Simulation summary

## Ga2AlPAs2 [P3m1], -0.5% (0001) biaxial strain
GGA-PBE results
mean atomic volume: 22.5 Å^3/atom

## CdPb4S5 [P-6m2]
GGA-PBE results
remark: doubtful: it includes the strain energy of another functional's geometry
E_form: -0.45 eV per atom

## Sc2MnS4 [Fd-3m], under uniaxial strain of +1.6% in the [001] direction
r²SCAN results
maximum spin magnetic moment on a single atom: 4.369 μ_B
experiment: unstrained Sc2MnS4 (cubic spinel, Fd-3m): ordered moment = 5.27 μB (single crystal, for Mn, 1.38 K, single-crystal neutron diffraction refinement)

## Zr5Sn3 [P6_3/mcm]
r²SCAN results
E_form: -0.65 eV per atom
experiment: formation enthalpy = -569.6 kJ/mol (direct synthesis calorimetry)

## B20 cobalt monosilicide
RPBE results
mean atomic volume: 11.1 Å^3/atom

## Fe3Pt2Pd3Cu4 [P2/m]
GGA-PBEsol results
remark: not the ground state
near-Fermi-level density of states (DOS, window half-width ≈ 0.4 eV): 0.857 states/eV per atom
spin polarization near the Fermi level: -59.77 %
maximum spin magnetic moment on a single atom: 3.091 μ_B

## zinc silicon nitride [P3m1]
PBE+D3 results
calculated energy band gap: 0.69 eV

## thenardite-type silver sulfate
PBE+D3(BJ) results
remark: without LO-TO splitting
highest phonon wavenumber at q = 0 (without LO–TO splitting): 1020 1/cm

## Cd4SSeTe2 [C2/m]
DFT-LDA results
average distance from the Cd site to its 6 nearest neighbors: 2.862 angstrom

## niobium nitride [F-43m], cell parameters taken from HfN
optB88-vdW results
calculated energy band gap: 0.00 eV
experiment: unstrained NbN (δ, cubic, Fm-3m): band gap = 0 eV (a metal, no gap)

## B1 manganese(II) oxide
GGA-PBE results
remark: not the ground state
near-Fermi-level density of states (DOS, window half-width ≈ 0.2 eV): 0.314 states/eV per atom
average electron speed at the Fermi level: 2.941 10⁵ m/s
spin polarization near the Fermi level: 46.76 %
maximum spin magnetic moment on a single atom: 4.797 μ_B
experiment: ordered moment = 4.55 μB (rhombohedrally distorted rocksalt, antiferromagnetic, for Mn, 7.7 K, neutron powder diffraction)

## LiPTeO6 [Imma]
GGA-PBEsol results
electron effective mass m*: 0.56 m_e